DFT results

K2FeFCl4 (space group P4/mmm) was studied in GGA-PBEsol (remark: not the ground state), where its formation energy from the elements equals -1.65 eV/atom.
Within r2SCAN+rVV10, C9H5N (space group P-1) (under 1 GPa) is found to have a V/N of 9.9 Å^3/atom. In experiments on C9H5N (P-1) at ambient pressure, the volume is 11.57 Å³/atom (173 K, diffraction).
Sc2InAlN4 (space group P4mm) was studied in HSE, where its formation energy from the elements equals -1.22 eV/atom.
Ti3Mo (space group Imma) was studied in DFT-LDA (remark: doubtful: the average over energy may be far from the value at the Fermi level itself, and can even change the other way), where its D(E) averaged from about 0.2 eV below to about 0.2 eV above EF equals 1.262 states/eV per atom.
Within PET-OMat-S (machine-learned potential), MgWN2 (space group P63/mmc) (remark: without LO-TO splitting) is found to have a maximum zone-center phonon frequency (no LO-TO splitting) of 763 cm⁻¹.
FeCo3Pd (space group P1) (P1-type ordering) was studied in MACE-MPA-0 (machine-learned potential), where its V/N equals 12.2 Å^3/atom.
Au2Al2SeTe3 (space group C2) was studied in MS2, where its computed VBM–CBM gap equals 0.64 eV.
Er2SbSe (space group R-3m) was studied in HSE, where its computed VBM–CBM gap equals 0.00 eV.
Within PET-OMat-S (machine-learned potential), Ti3Co4Ag (space group R-3m) is found to have a bulk elastic modulus of 161 GPa.
Ba3AlO4F (space group I4/mcm) was studied in r²SCAN, where its crystallographic density Dx equals 5.770 g/cm3, its mean nearest-neighbor separation equals 2.199 Å, its lattice parameter along the a axis equals 7.219 Å, its cell length c equals 11.53 Å and its average Ba-site bond length (first coordination sphere) equals 2.844 Å.
Within GGA-PBEsol, BaGe3O4 (space group P-62c) (remark: without LO-TO splitting) is found to have a maximum zone-center phonon frequency (no LO-TO splitting) of 650 cm⁻¹.
Within r²SCAN, Ba3GeO (space group Pm-3m) is found to have a V/N of 31.0 Å^3/atom.